r2SCAN predicts that CdReO4Br (C2/m) has a bandgap (r2SCAN, SOC not included) of 2.86 eV.

r2SCAN+U predicts that LiLaNp2O8 (Cmmm) has a computed band gap of 2.1 eV.

r2SCAN+U predicts that La2Ni2O5 (P4_2/m) has a stiffness matrix element C16 of 23.7 GPa.

r2SCAN predicts that Y3Mg4Ag4 (Immm) has a cell volume per atom of 23 Å³/atom.

r2SCAN gives alpha-Gd2NCl3 a Bader partial charge averaged over Gd sites of 2.01 e, a Bader partial charge averaged over N sites of -1.71 e and a Bader partial charge averaged over Cl sites of -0.77 e.

r2SCAN+U gives TiTaVO6 (P4_2nm) a cell volume per atom of 11 Å³/atom.

r2SCAN predicts that ZrNb3In2C2 (P3m1) has a 5p orbital population per In atom (occupied states) of 2.2, an occupied In 5p band centre relative to EF of -3.09 eV, a 2p orbital population per C atom (occupied states) of 3.2 and an occupied C 2p band centre relative to EF of -4.40 eV.

r2SCAN gives BaY2F8 (P4/mmm) an electron effective mass mn* (density of states) of 0.78 m₀, an effective density of states in the conduction band at room temperature of 1.7e+19 per cm³, a spacing of the two lowest CBs of 0.25 eV, an effective mass of holes of 3.2 m₀, a DOS effective mass m*_DOS (holes) of 5.2 m₀ and a Nv at room temperature of 3e+20 per cm³.

r2SCAN+rVV10 predicts that Sr8PtN4 (R-3m) has a plasma energy ħω_p of 0.97 eV, a √⟨v_F²⟩ of 2.89 ×10⁵ m/s, an interconnect figure of merit ρλ of 153 ×10⁻¹⁶ Ω m², a minimum plasma frequency of 0.69 eV, a Drude plasma energy (maximum over directions) of 1.08 eV and a figure of merit ρλ along the optimal transport axis of 123 ×10⁻¹⁶ Ω m².

r2SCAN predicts that La2Pt4Ga3Sn (P-4m2) has a Bader partial charge averaged over La sites of 1.68 e, a Bader partial charge averaged over Pt sites of -1.30 e, a Bader partial charge averaged over Ga sites of 0.45 e and a Bader partial charge averaged over Sn sites of 0.48 e.

r2SCAN gives La6Pd2Al (Immm) a ΔHf of -0.5 eV/atom.

r2SCAN predicts that Mg2CoRuP2 (Ibam) has a partial DOS of Co 3d states at EF per eV and Co atom of 0.61, a partial DOS of Ru 4d states at EF per eV and Ru atom of 0.77 and a partial DOS of P 3p states at EF per eV and P atom of 0.34.

r2SCAN gives Pr6Fe13Au (I4/mcm) a shortest Fe–Fe distance of 2.45 Å, a shortest Pr–Fe bond length of 3.02 Å and a shortest Pr–Au bond length of 3.18 Å.

r2SCAN predicts that Ca3Ni3Ga (Cmcm) has a volume-normalized absorption cross section of a small nanosphere in water (400–700 nm) of 23 μm²/μm³ and a volume-normalized absorption cross section of a small nanosphere in water (700–1350 nm) of 6.6 μm²/μm³.

r2SCAN+rVV10 gives Y4Bi3 (I-43d) a shear modulus of 31.0 GPa, a Young's modulus of 80.1 GPa, a Poisson's ratio (μ) of 0.29, a ρ of 7.95 g/cc, a bulk modulus of 64.0 GPa and an A^U of 0.28.

r2SCAN gives Pd6Au5Zn (Cmmm) a shear modulus of 36.4 GPa, a Young's modulus of 102 GPa, a Poisson's ratio (μ) of 0.40, a ρ of 14.7 g/cc, a bulk modulus of 163 GPa and an A^U of 11.

r2SCAN shifted to the HSE06 gap gives Rb3GdV2O8 (P-3m1) an ordinary refractive index at 589 nm of 1.85 and a refractive index along the c axis at 589 nm of 1.90.

r2SCAN gives NiCu5Ga2 (Pbam) a Re εr at 633 nm wavelength of -7.5 and an optical dielectric constant (imaginary part, 633 nm) of 15.

r2SCAN+rVV10 predicts that BaZrSb2 (R-3m) has a shear modulus of 29.4 GPa, a Young's modulus of 74.7 GPa, a Poisson's ratio (μ) of 0.27, a ρ of 6.09 g/cc, a bulk modulus of 54.3 GPa and an A^U of 2.5.

r2SCAN+U predicts that SrMnO2Cl (Cmcm) has an average Bader volume per Sr atom of 18.1 Å^3, an average Bader volume per Mn atom of 11.0 Å^3, an average Bader volume per O atom of 14.8 Å^3 and an average Bader volume per Cl atom of 33.3 Å^3.

r2SCAN+rVV10 predicts that CsEuVS4 (P2_1/m) has an energy above hull (E_hull) of 0.0 meV/atom, a cohesive energy per atom of 4.55 eV/atom and a ρ of 3.97 g/cc.

r2SCAN gives SrIn5 (P6/mmm) a Re εr at 633 nm wavelength of -30 and an optical dielectric constant (imaginary part, 633 nm) of 22.

r2SCAN predicts that Ba2Pd4AuSn3 (P-4m2) has a partial DOS of Ba 5d states at EF per eV and Ba atom of 0.55, a partial DOS of Pd 4d states at EF per eV and Pd atom of 0.27, a partial DOS of Au 5d states at EF per eV and Au atom of 0.11, a partial DOS of Sn 5s states at EF per eV and Sn atom of 0.051 and a partial DOS of Sn 5p states at EF per eV and Sn atom of 0.81.

r2SCAN predicts that SrNiZn3 (Pm-3m) has a Re εr at 633 nm wavelength of 8.1 and an optical dielectric constant (imaginary part, 633 nm) of 13.

r2SCAN+rVV10 gives Ba2PdPtBi4 (Amm2) (remark: metallic, and in good metals electrons carry most of the heat) a B/G of 2.81, a longitudinal sound velocity vL of 2.95 km s⁻¹, a transverse wave speed cT of 1.45 km s⁻¹, a mean sound velocity vm of 1.63 km s⁻¹, a Debye temperature θD of 155 K and an amorphous limit of the lattice thermal conductivity of 0.33 W m-1 K-1.

r2SCAN gives ZrMn6GaSn5 (P-6m2) an EFG Vzz (Zr) of 1.34 ×10²¹ V/m², a Zr-site field-gradient asymmetry parameter of 0.39, an unsigned quadrupole coupling constant (QCC) of Zr of 5.71 MHz, a position of the highest-frequency peak in the zirconium NQR spectrum of 1.67 MHz, an EFG Vzz (Mn) of -3.61 ×10²¹ V/m² and a Mn-site field-gradient asymmetry parameter of 0.56.

r2SCAN+rVV10 predicts that CsZnCl3 (C2/m) has a cell volume per atom of 30 Å³/atom.

r2SCAN+rVV10 gives C16H16O5S (P-1) a ΔHf of -0.2 eV/atom.

r2SCAN+rVV10 predicts that CsYbI3 (Pnma) has an EFG Vzz (Cs) of 2.46 ×10²¹ V/m², a Cs-site field-gradient asymmetry parameter of 0.27, an unsigned quadrupole coupling constant (QCC) of Cs of 0.204 MHz, a position of the highest-frequency peak in the cesium NQR spectrum of 0.043 MHz, an EFG Vzz (Yb) of -1.21 ×10²¹ V/m² and an Yb-site field-gradient asymmetry parameter of 0.66.

HSE06 gives K2NiF4-type Sr2CrO4 a computed direct gap Eg^dir of 2.39 eV. As measured, Sr2CrO4 (I4/mmm) has a band gap of 0.3 eV (film, in-plane optical conductivity).

r2SCAN+rVV10 predicts that FrNdZnSe3 (Cmcm) has an electron effective mass mn* (density of states) of 0.46 m₀, an effective density of states in the conduction band at room temperature of 7.9e+18 per cm³, a spacing of the two lowest CBs of 0.38 eV, an effective mass of holes of 0.77 m₀, a DOS effective mass m*_DOS (holes) of 1.4 m₀ and a Nv at room temperature of 4.2e+19 per cm³.

r2SCAN+U gives NpV2PoO8 (Cm) an average Bader volume per Np atom of 17.3 Å^3, an average Bader volume per V atom of 8.4 Å^3, an average Bader volume per Po atom of 15.4 Å^3 and an average Bader volume per O atom of 15.3 Å^3.